Simulation summary

Compound & Space group & Case & Method & Remark & Electron affinity [eV] & measured \\
\hline
K$_{2}$Ag$_{2}$GeS$_{4}$ (001) & Fddd, orthorhombic & thickness t = 15.5 Å & DFT (r2SCAN) & - & 2.7 & - \\
Cs$_{5}$HF$_{4}$ (110) & I4/m, tetragonal & thickness t = 6.7 Å & optPBE-vdW & - & 1.5 & - \\
CsAuC$_{2}$ (110) & P4/mmm, tetragonal & thickness t = 6.7 Å & HSEsol & - & 2.2 & - \\
Re2SSeTe2 & P-1 & sheet, 2 layers & optB88-vdW & - & 4.1 & - \\
ZnAlSbTe & R3m & (11-20) surface, 8.7 Å film & TM & - & 3.8 & - \\
InNbO3 & - & sheet & hybrid DFT (HSE06) & - & 2.8 & - \\
CsCuBr3 & I4/mmm & (100) surface, 11.0 Å film & DFT-PBEsol & - & 5.8 & - \\
ordered Hf$_{0.6}$Ti$_{0.4}$S$_{0.4}$Se$_{1.6}$ & C2/m, monoclinic & two-dimensional (2D) nanosheet, layer count 1 & r2SCAN+D3(BJ) & - & 5.4 & - \\
ordered Sn$_{0.8}$Ge$_{0.2}$SSe & - & neutral point defect $\mathrm{Se_{S}}$ (site 4 of 5) in a sheet, 30-atom supercell & DFT-PBEsol & doubtful & 5.6 & - \\
In2Ga2N3As & P3m1 & (11-20) surface, 8.9 Å film & DFT-PBEsol & - & 4.7 & - \\
InAl$_{2}$P$_{3}$ (010) & Cc, monoclinic & thickness t = 17.8 Å & HISS & - & 4.0 & - \\
HfPt$_{2}$S$_{3}$Se$_{3}$ & - & point defect $\mathrm{Te_{S}}$ (site 2 of 3) in a sheet, 1/9 substitution & hybrid DFT (HSE06) & - & 4.4 & - \\
ordered Ga$_{0.8}$Al$_{0.2}$Sb (100) & I-4m2, tetragonal & thickness t = 4.3 Å & HISS & - & 3.8 & - \\
ordered MoS$_{0.5}$Te$_{1.5}$ & Pmn2$_{1}$, orthorhombic & two-dimensional (2D) nanosheet, layer count 1 & r2SCAN+rVV10 & doubtful & 3.7 & - \\
Pb$_{4}$GeSe$_{5}$ (110) & I4, tetragonal & thickness t = 13.4 Å & SOGGA & - & 3.5 & - \\
ordered Sb$_{2}$SSe$_{0.5}$Te$_{1.5}$ & Cm, monoclinic & two-dimensional (2D) nanosheet, layer count 1 & GAM & doubtful & 4.9 & - \\
In$_{2}$SnSe (110) & I-42d, tetragonal & thickness t = 9.0 Å & WC & - & 3.8 & - \\
Hf2S3Te & C2/m & sheet, 1 layer & rVV10 & doubtful & 5.1 & - \\
ZrBrCl & - & sheet & HISS & - & 3.8 & - \\
PdSnS$_{4}$ & P2/m, monoclinic & two-dimensional (2D) nanosheet, layer count 1 & r2SCAN+D3(BJ) & - & 5.5 & - \\
titanium dichloride (TiCl$_{2}$) & - & two-dimensional (2D) nanosheet & DFT (LDA) & - & 3.5 & - \\
ordered In$_{0.8}$Ga$_{0.2}$As$_{0.8}$Sb$_{0.2}$ (010) & Cm, monoclinic & thickness t = 8.6 Å & DFT (LDA) & - & 4.1 & - \\
LiLuSTe (11-20) & P3m1, trigonal & thickness t = 12.2 Å & hybrid DFT (HSE06) & - & 2.8 & - \\
Hf$_{2}$Ni$_{2}$GaBi (100) & I-42d, tetragonal & thickness t = 8.5 Å & DFT (r2SCAN) & - & 4.0 & - \\
RbNaCdO$_{2}$ & - & thin film exposing the (001) face, ~7 Å thick, indexed on the ordered crystal's axes & DFT (r2SCAN) & - & 2.1 & - \\
ZrS2 & R-3m & sheet, 3 layers & HSE06+D3 & - & 5.2 & - \\
ordered Cs$_{0.5}$Rb$_{0.5}$Au (110) & Amm2, orthorhombic & thickness t = 12.1 Å & hybrid DFT (HSE06) & - & 2.1 & - \\
tin monoselenide (SnSe) & P2$_{1}$/m, monoclinic & two-dimensional (2D) nanosheet, layer count 1 & DFT (r2SCAN) & doubtful: the cells may differ in a second way, such as a distortion that only some of them made, so their differences needn't come from the stated change & 3.2 & SnSe (orthorhombic (GeS-type, Pnma)): electron affinity = 4.03 eV ((100) face, photoemission plus optical absorption) \\
silver zinc phosphate (AgZnPO$_{4}$) & I-4, tetragonal & (100)-oriented surface, thickness t = 12.8 Å & DFT (r2SCAN) & - & 4.7 & - \\
ordered Si$_{0.5}$Sn$_{0.5}$ (100) & C2, monoclinic & 8.5 Å slab, dangling bonds saturated with H & hybrid DFT (HSE06) & - & 3.1 & - \\
InGaS2 & P21/m & (010) surface, 11.0 Å film & DFT-PBEsol & - & 3.8 & - \\
SnSi$_{2}$Ge$_{3}$ (010) & Cmc2$_{1}$, orthorhombic & 10.5 Å slab, dangling bonds saturated with H & WC & - & 3.8 & - \\